Calculated properties

YGdO₂ (R3̄m, no. 166) by r2SCAN -> cell volume per atom 18.2 Å^3/atom
CuAg₂CaF₆ (P2₁/c, no. 14) by r2SCAN+U -> cell volume per atom 13.8 Å^3/atom
TiMn₂Sr₃O₉ (P3̄m1, no. 164) by r2SCAN+U -> cell volume per atom 11.3 Å^3/atom
C₁₃H₁₄Cl₂CoN₂ (P2₁/m, no. 11) by r2SCAN+rVV10 -> cell volume per atom 10.3 Å^3/atom
Ga₃Ag₃Y (P2₁/m, no. 11) by r2SCAN -> cell volume per atom 18.5 Å^3/atom
In₂Ni₄Y₂Ca (C2/m, no. 12) by r2SCAN -> cell volume per atom 19.8 Å^3/atom
C₂₀H₁₅N₃O (P1̄, no. 2) by r2SCAN+rVV10 -> cell volume per atom 9.6 Å^3/atom
BaZnF4 (I4/mcm) by r2SCAN -> cell volume per atom 16.5 Å^3/atom; vs experimental value: BaZnF4 (Cmc21): volume = 14.85 Å³/atom (295 K, diffraction)
GaLa₄C (Cmc2₁, no. 36) by r2SCAN -> cell volume per atom 28.6 Å^3/atom
PbB₂F₈ (C2/m, no. 12) by r2SCAN -> cell volume per atom 11.7 Å^3/atom
Cu₂SeF (C2/m, no. 12) by r2SCAN -> cell volume per atom 14.9 Å^3/atom
Mn3Ge (Pmmn) by r2SCAN -> cell volume per atom 13.6 Å^3/atom
CrMg₃H₇ (Cmcm, no. 63) by r2SCAN -> cell volume per atom 9.2 Å^3/atom
Ga₆ZnMg₅ (Immm, no. 71) by r2SCAN -> cell volume per atom 18.0 Å^3/atom
In₄CoBa (Pmma, no. 51) by r2SCAN -> cell volume per atom 25.3 Å^3/atom
La3Zn3Ga8 (C2/m) by r2SCAN -> cell volume per atom 20.1 Å^3/atom
Ti3Fe5P4 (Pm) by r2SCAN -> cell volume per atom 12.2 Å^3/atom
La₂HBr₃ (C2/m, no. 12) by r2SCAN+rVV10 -> cell volume per atom 28.4 Å^3/atom
CoV₃Zr₂ (R3̄m, no. 166) by r2SCAN -> cell volume per atom 15.8 Å^3/atom
K2GaNpCl6 (R3) by r2SCAN+rVV10 -> cell volume per atom 31.8 Å^3/atom
C9H25NOPbSi2 (P-1) by r2SCAN+rVV10 -> cell volume per atom 9.7 Å^3/atom
Ra₆S₅ (C2/m, no. 12) by r2SCAN+rVV10 -> cell volume per atom 39.2 Å^3/atom
ScBr₃ (C2/m, no. 12) by r2SCAN+rVV10 -> cell volume per atom 30.2 Å^3/atom
Am₆ScO₁₂ (R3̄, no. 148) by r2SCAN -> cell volume per atom 14.3 Å^3/atom